DFT results

According to MACE-MPA-0 (machine-learned potential), SnCs2I6 double perovskite (-0.5% biaxial strain in the (110) plane) has a V/N of 48.0 A^3/atom. Measurements on unstrained SnCs2I6 (Fm-3m) find a volume of 43.67 Å³/atom (293 K, diffraction).